First-principles data

Within r2SCAN, B2NP (P3m1) (+3% equibiaxial strain in (10-10)) is found to have an E(ε) − E(0) of 27.05 meV per atom and an average in-plane stress (σxx + σyy)/2 (tensile > 0) of 15.79 GPa.
Cd2AsI (I-42d) was studied in r2SCAN, where its formation energy equals -0.46 eV/atom.
Within RPA@r²SCAN, SrNaP (F-43m) is found to have a formation energy of -0.95 eV/atom.
Al4Si (I4/m) was studied in r2SCAN, where its mean density of states in a window of roughly ±0.2 eV centred on EF equals 0.372 states/eV per atom.
Within SCAN+rVV10, zinc-blende BN (shear strain of +3% between the [110] and [001] directions) is found to have a theoretical energy gap of 4.82 eV. As measured, unstrained BN (zincblende, F-43m) has a band gap of 6.4 eV (300 K, indirect).
Within PBEsol, AlPt2Sr2 (Immm) is found to have a formation energy of -0.84 eV/atom.
SrZn5 (P6/mmm) was studied in r²SCAN+SOC, where its V/N equals 18.2 Å^3/atom. In the lab, SrZn5 (Pnma) shows a volume of 19.59 Å³/atom (diffraction).
Hg3MgS2Te2 (Amm2) was studied in PET-OMAD-S (machine-learned potential) (remark: without LO-TO splitting), where its highest phonon wavenumber at q = 0 (without LO–TO splitting) equals 304 cm⁻¹.
Within BEEF-vdW, CuInGa4O8 (F-43m) (remark: doubtful: it includes the strain energy of another functional's geometry) is found to have a formation energy of -1.60 eV/atom.
GaTi2C (R-3m) was studied in HSE06, where its formation energy equals -0.87 eV/atom.
NbRbSe3 (Cmc21) was studied in WC, where its theoretical energy gap equals 0.00 eV.
ZrVSb (I4/mmm) was studied in LDA, where its mean density of states in a window of roughly ±0.2 eV centred on EF equals 0.652 states/eV per atom.